WC-type NbN, pressurized to 12 GPa by GGA-PBE → mean atomic volume 10.6 Å³ per atom; vs experiment: NbN (P-6m2) at ambient pressure: volume = 10.44 Å³/atom (diffraction)
Ru4Pt [I4/mmm] by GGA-PBE → mean atomic volume 14.2 Å³ per atom
Hf2Zr3NbN6 [#156] by PET-OMat-S (machine-learned potential) → mean atomic volume 11.8 Å³ per atom
PbMgSeTe [#156], pressurized to 4.5 GPa by revTPSS → mean atomic volume 30.9 Å³ per atom
alpha-Ti [#194] by WC → mean atomic volume 16.8 Å³ per atom; vs experiment: volume = 17.64 Å³/atom (diffraction)
MnTi2HfO6 [#146] by GGA-PBEsol (remark: doubtful) → mean atomic volume 11.0 Å³ per atom
cubic double perovskite Sr2MnWO6 [#225] by r²SCAN → mean atomic volume 13.0 Å³ per atom; vs experiment: Sr2MnWO6 (P21/c): volume = 12.92 Å³/atom (diffraction)
La2Sc2Si3 [P-6m2] by GGA-PBEsol → mean atomic volume 28.1 Å³ per atom
In4GaPAs4 [#160], ε_[0001] = -2.4%, uniaxial by PET-OMat-S (machine-learned potential) → mean atomic volume 27.5 Å³ per atom
NbWHf2O8 [#71] by GGA-PBEsol → mean atomic volume 12.0 Å³ per atom
ScYAl2O6 [#146] by MACE-MPA-0 (machine-learned potential) → mean atomic volume 10.3 Å³ per atom
zincblende CaTe by GGA-PBE → mean atomic volume 44.3 Å³ per atom; vs experiment: CaTe (Fm-3m): volume = 31.93 Å³/atom (diffraction)
PtAu [#123], +0.5% biaxial strain parallel to (110) by PET-OMAD-S (machine-learned potential) → mean atomic volume 15.9 Å³ per atom
MnTiO3 [R3c], -0.75% biaxial strain in the (0001) plane by MACE-MPA-0 (machine-learned potential) → mean atomic volume 11.4 Å³ per atom; vs experiment: unstrained MnTiO3 (R-3): volume = 10.89 Å³/atom (diffraction)
In2GaPSb2 [#119] by GGA-PBEsol → mean atomic volume 29.4 Å³ per atom
TaNbAsP [#44], +0.5% biaxial strain parallel to (100) by GGA-PBE → mean atomic volume 16.9 Å³ per atom